DFT results

With HISS, we obtain for Cu4AlGaS6 (Cm) a mean atomic volume of 18.3 Å³/atom.
With r²SCAN+rVV10, we obtain for Sn$_{2}$GeS$_{5}$Se (P3m1) a mean atomic volume of 22.5 Å³/atom.
Calculations on Rb$_{4}$HCl$_{3}$ (Pm$\bar{3}$m) with PET-OMAD-S (machine-learned potential) yield a mean atomic volume of 33.8 Å³/atom.
With HSE06, we obtain for MgYZn$_{4}$ (Immm) a mean atomic volume of 19.2 Å³/atom.
Calculations on NbMo$_{5}$ (P4/mmm) with PET-MAD-S 1.6 (machine-learned potential) yield a mean atomic volume of 16.1 Å³/atom.
With PBEsol, we obtain for Nb$_{2}$Os (P$\bar{3}$m1) a mean atomic volume of 16.1 Å³/atom.
Calculations on SrCaSb (I4/mmm) (P = 8 GPa) with LDA+SOC yield a mean atomic volume of 27.3 Å³/atom.
Calculations on Rb$_{2}$LiIrBr$_{6}$ (P$\bar{3}$m1) with HSE06 yield a mean atomic volume of 31.6 Å³/atom.
With PBEsol, we obtain for Cs$_{3}$Cd$_{2}$Cl$_{7}$ (I4/mmm) a mean atomic volume of 30.7 Å³/atom.
With HSE12, we obtain for L12 TiIr$_{3}$ (Pm$\bar{3}$m) (P = 2 GPa) a mean atomic volume of 14.0 Å³/atom. As measured, TiIr3 (Pm-3m) at ambient pressure has a volume of 14.36 Å³/atom (diffraction).
With HSE06, we obtain for SrPd2SiAs (I4mm) a mean atomic volume of 18.9 Å³/atom.
Calculations on Mg$_{4}$SiGeO$_{8}$ (F$\bar{4}$3m) with LDA yield a mean atomic volume of 9.5 Å³/atom.
With PBEsol, we obtain for Mg$_{2}$SnHg$_{3}$Se$_{3}$Te$_{3}$ (Cm) a mean atomic volume of 31.2 Å³/atom.
With PET-OMat-S (machine-learned potential), we obtain for ordered CdS$_{0.75}$Se$_{0.25}$ (Cm) a mean atomic volume of 27.1 Å³/atom.
With r2SCAN, we obtain for K2MnI5Br (I4mm) a mean atomic volume of 38.0 Å³/atom.
With BEEF-vdW, we obtain for Pb7Sn3 (C2/m) a mean atomic volume of 31.9 Å³/atom.
Calculations on monoclinic Zn2HgBeMg2Te6 (No. 5) with HSE06 yield a mean atomic volume of 30.2 Å³/atom.
Calculations on Ga$_{5}$Al$_{2}$P$_{3}$Sb$_{4}$ (R3m) (P = 3 GPa) with GAM yield a mean atomic volume of 25.2 Å³/atom.
Calculations on ScAuO$_{2}$ (R$\bar{3}$m) (+2% (0001) biaxial strain) with r2SCAN yield a mean atomic volume of 14.3 Å³/atom.
Calculations on SbAsN6 (R3) with PBEsol yield a mean atomic volume of 11.7 Å³/atom.
With r2SCAN, we obtain for KCd$_{2}$InSe$_{4}$ (I$\bar{4}$2m) (+2% (001) biaxial strain) a mean atomic volume of 30.3 Å³/atom.
Calculations on CaLaIr$_{2}$Sn$_{2}$ (P4mm) with optB88-vdW yield a mean atomic volume of 24.2 Å³/atom.
Calculations on Cu3Au-type Ni$_{3}$Sn with OFR2 yield a mean atomic volume of 12.4 Å³/atom. When Ni3Sn (Pm-3m) is measured, the volume is 13.03 Å³/atom (diffraction).
With PBEsol, we obtain for K$_{2}$FeGeTe$_{4}$ (I$\bar{4}$2m) a mean atomic volume of 31.0 Å³/atom.
Calculations on SrZrO3 (Pnma) (+2% biaxial strain in the (001) plane) with r²SCAN+D3(BJ)-ATM+SOC yield a mean atomic volume of 14.1 Å³/atom. When unstrained SrZrO3 (Pnma) is measured, the volume is 13.79 Å³/atom (diffraction).
With PBEsol, we obtain for TiAgAl$_{6}$ (P4/mmm) a mean atomic volume of 15.9 Å³/atom.
Calculations on Sr$_{3}$Al$_{2}$P$_{4}$ (C2/c) with PBEsol yield a mean atomic volume of 24.3 Å³/atom.
Calculations on FeSi$_{4}$ (Fmmm) with r2SCAN yield a mean atomic volume of 14.0 Å³/atom.
Calculations on Ag$_{3}$Te (Pm$\bar{3}$m) with CHGNet 0.3.0 (machine-learned potential) yield a mean atomic volume of 20.9 Å³/atom.
Calculations on BaTe (Pm-3m) (at 6 GPa) with HSE06 yield a mean atomic volume of 33.0 Å³/atom. When BaTe (Fm-3m) at ambient pressure is measured, the volume is 42.62 Å³/atom (diffraction).
Calculations on Au$_{5}$Si (P$\bar{6}$2m) with PBEsol yield a mean atomic volume of 16.7 Å³/atom.
Calculations on potassium thiogallate (I4/mcm) with HSE06 yield a mean atomic volume of 23.7 Å³/atom.